First-principles data

Crystal	Symmetry	Case	Method	Remark	Result	observed
LiAgTa2O6	No. 146	-	MACE-MPA-0 (machine-learned potential)	-	lowest zone-center optical phonon frequency (negative if imaginary) 62.74 cm^-1	-
ZrTiCl6	No. 162	-	LDA	-	DOS near EF (about ±0.2 eV) 0.556 states/eV per atom; spin polarization around the Fermi energy 78.05 %; largest single-site spin moment (m_max) 0.422 μ_B	-
BAlAs2	P-4m2	-	PET-MAD-S 1.6 (machine-learned potential)	-	second-order elastic constant C44 80.75 GPa	-
SnO	Pmn21	-	rev-vdW-DF2	-	calculated density 5.875 g/cc; average nearest-neighbor distance ⟨dNN⟩ 2.149 angstrom; unit-cell edge length a 3.365 angstrom; lattice parameter b 5.862 angstrom; cell parameter along the c axis 3.860 angstrom; min. NN distance for Sn 2.149 angstrom	SnO (tP4, P4/nmm): density = 6.45 g/cm³
InAlGa2O6	No. 8	-	LDA	doubtful	orientationally averaged effective hole mass (harmonic average) 2.296 m_0	-
TaB	No. 225	-	optB88-vdW	without LO-TO splitting	maximum zone-center phonon frequency (no LO-TO splitting) 571 cm^-1	-
Pb2SeTe	P2/m	P2/m order	r²SCAN	-	calculated density 8.020 g/cc; average nearest-neighbor distance ⟨dNN⟩ 3.146 angstrom; unit-cell edge length a 7.778 angstrom; lattice parameter b 4.497 angstrom; cell parameter along the c axis 11.03 angstrom; conventional unit cell angle β 90.14 deg	-
CrHfCN	No. 8	-	MACE-MPA-0 (machine-learned potential)	-	mean atomic volume 10 Å3/atom	-
Fe7Co	No. 229	+2.4% biaxial strain in (001), no Poisson relaxation	GGA-PBEsol	-	average nearest-neighbor distance ⟨dNN⟩ 2.460 angstrom; shortest Co–neighbor distance in the first coordination shell 2.460 angstrom; longest Co bond length in the first coordination shell 2.460 angstrom	-
NaSr2Ta3O10	No. 123	-	GGA-PBE	doubtful: the cell is unstable against strain in DFT	second-order elastic constant C11 284.9 GPa; second-order elastic constant C12 26.55 GPa; second-order elastic constant C13 49.64 GPa; second-order elastic constant C33 116.3 GPa; second-order elastic constant C44 -371.9 GPa	-
TaGe	F-43m	-	PET-OMat-S (machine-learned potential)	-	second-order elastic constant C11 89.63 GPa; second-order elastic constant C12 88.98 GPa; second-order elastic constant C44 -15.80 GPa	-
Ba2ZrSnO6	P4/mmm	+1.2% biaxial strain in the (001) plane	GGA-PBEsol	doubtful	orientationally averaged effective hole mass (harmonic average) 1.193 m_0	-
Hf3SiO8	C2/m	+2% biaxial strain in the (010) plane, other dimensions held	HSE06@PBE	-	calculated minimum direct band gap 4.429 eV	-
Co3NiSi8	R-3m	-3% biaxial strain in the (0001) plane	LDA	-	mean atomic volume 12 Å3/atom	-
BaFe2S3	Cmcm	-	PET-OMat-S (machine-learned potential)	-	mean atomic volume 21 Å3/atom	volume = 21.70 Å³/atom (diffraction)
ZrSiC2	No. 186	-1.5% strain applied along the [0001] axis	HSE06@PBE	-	calculated minimum direct band gap 1.690 eV	-